Formula, Symmetry, Case, Method, Remark, Result, measured
tetragonal Mo2 Pt1 Ti3, "P4/mmm, tetragonal", at 2 GPa, HSE, -, theoretical band gap 0.00 eV, -
monoclinic Co1 Ni1 Zr2, "P2_1/m, monoclinic", +1% biaxial strain parallel to (001), GGA-PBEsol, -, lowest optical phonon at the zone centre (negative if imaginary) 91.35 cm⁻¹, -
AlB2-type manganese diboride, -, -, r2SCAN+rVV10, -, density of states within about 0.4 eV of the Fermi level 0.144 states/eV per atom; largest spin moment on one atom 2.965 μB, "ordered moment 2.6 μB (for Mn, 77 K)"
tetragonal Ag2 Cu1 Pt5, "I4/mmm, tetragonal", -, GGA-PBEsol, "doubtful: the k-mesh, or the interpolation on it, may be too coarse", density of states within about 0.2 eV of the Fermi level 0.742 states/eV per atom, -
tetragonal Ca1 Ir2 Zr2, "I4/mmm, tetragonal", -1.5% biaxial strain parallel to (001), r²SCAN, -, volume 22.1 Å³ per atom, -
triclinic F6 Ga2 K1 Rb1, "P1, triclinic", -, HSE, doubtful: it includes the strain energy of another functional's geometry, energy of mixing from RbGaF3 and KGaF3 in the P-1 structure 1.677 meV/atom, -
CdIn2O4, P-42m, -, GGA-PBEsol, -, formation energy -1.24 eV per atom, -
trigonal In4 N1 P3, "P3m1, trigonal", -, LDA, -, formation energy -0.08 eV per atom, -
Ge2SeTe, R3m, "+3% uniaxial strain along [1-100], other dimensions held", r2SCAN0, -, theoretical band gap 1.17 eV, -
orthorhombic Ba1 Cu2 Ge1 Se4, "I222, orthorhombic", -1.5% biaxial strain parallel to (001), PBE0, -, volume 25.9 Å³ per atom, -
tetragonal Hf2 Pt3 Rh1, "P4mm, tetragonal", -, r²SCAN, -, formation energy -0.96 eV per atom, -
VTi3C2Si2, Pmm2, -, SevenNet-l3i5 (machine-learned potential), -, shear modulus (Hill average) 55.36 GPa; Young's modulus (Hill average) 149.5 GPa; Poisson's ratio (Hill average) 0.350; longitudinal speed of sound in a polycrystal 7.359 km/s; transverse speed of sound in a polycrystal 3.536 km/s; elastic Debye temperature 504.9 K, -
orthorhombic Hf2 Mo1 N4 Zr1, "Pmmm, orthorhombic", -, GGA-PBEsol, -, bulk modulus 292 GPa, -
trigonal Al2 Co1 Cu1 Ni1, "P3m1, trigonal", -, PET-OMat-S (machine-learned potential), -, volume 13.3 Å³ per atom, -
hexagonal Cu2 Hf1, "P6/mmm, hexagonal", +0.75% biaxial strain parallel to (0001), GGA-PBEsol, without LO-TO splitting, highest zone-center phonon 237 cm⁻¹, -
rhombohedral Sb1 Sc1 Sn1 Te4, "R3m, rhombohedral", -1% uniaxial strain parallel to [0001], SCAN+rVV10, -, volume 31.2 Å³ per atom, -
Ra2SeF2, I4/mmm, -, DD-PBE0, -, theoretical smallest direct gap 4.411 eV, -
orthorhombic Al2 Te5, "Cmc2_1, orthorhombic", -, rVV10, -, volume 33.6 Å³ per atom, -
RuIrO4, Cmmm, -, GGA-PBEsol, -, "density of states within about 0.2 eV of the Fermi level 0.467 states/eV per atom; shear modulus (Hill average) 104.1 GPa; Young's modulus (Hill average) 279.1 GPa; Drude plasma energy (mean over directions) 3.478 eV; resistivity times mean free path, ρλ (mean over directions) 13.71 10⁻¹⁶ Ω m²; Poisson's ratio (Hill average) 0.341", -
cubic silicon tetrachloride (SiCl4), "I-43m, cubic", -, rev-vdW-DF2, without LO-TO splitting, highest zone-center phonon 569 cm⁻¹, -
CsRb2Ir3S6, Cm, -, GGA-PBEsol, doubtful, electron effective mass 0.44 electron masses, -
tetragonal In1 Ti1 Zn1 Zr1, "P4mm, tetragonal", -, r²SCAN, -, resistivity from phonons at 300 K (in the basal plane) 39.27 μΩ cm; resistivity from phonons at 300 K (along c) 133.7 μΩ cm; electron-phonon coupling constant λ 0.555; electrons' mean free path at 300 K 3.282 nm, -
L12 PdCu3, "Pm-3m, cubic", -, WC, doubtful, mean Fermi velocity 6.163 10⁵ m/s, -
tetragonal Ag1 Ir1 Sn4, "P4/mmm, tetragonal", -, GGA-PBEsol, -, theoretical band gap 0.00 eV, -
orthorhombic lanthanum silver oxysulfide (LaAgOS), "Cmme, orthorhombic", -, GGA-PBEsol, -, volume 18.9 Å³ per atom, LaAgOS (P4/nmm): volume 18.53 Å³/atom (diffraction)
Pb2Sn2MgTe5, R3m, -, GGA-PBEsol, -, bulk modulus 47 GPa, -
tetragonal Ca1 P2 Pd1 Rh1, "I-4m2, tetragonal", -, HSE, -, density of states within about 0.2 eV of the Fermi level 0.322 states/eV per atom, -
orthorhombic Pd1 Pt1 Rh1 Y1, "Pmmm, orthorhombic", -, PBEsol+DMFT, -, largest lasting moment of a d shell in the paramagnet 0.186 μB; largest instantaneous moment of a d shell 1.200 μB; mass enhancement of the quasiparticles 1.158, -
rhombohedral C1 Ge3, "R3m, rhombohedral", -1.5% uniaxial strain parallel to [11-20], PET-OMat-S (machine-learned potential), -, "energy relative to the unstrained cell 1.287 meV/atom; uniaxial stress, positive in tension -1.542 GPa", -
cubic Cu1 In1 Zr6, "Pm-3, cubic", -, GGA-PBEsol, -, theoretical band gap 0.00 eV, -
orthorhombic La1 Lu1 Se3, "Pnma, orthorhombic", -, r²SCAN, -, formation energy -2.24 eV per atom, -
Ag2AuCu2, Cm, -, rev-vdW-DF2, doubtful: it includes the strain energy of another functional's geometry, formation energy 0.04 eV per atom, -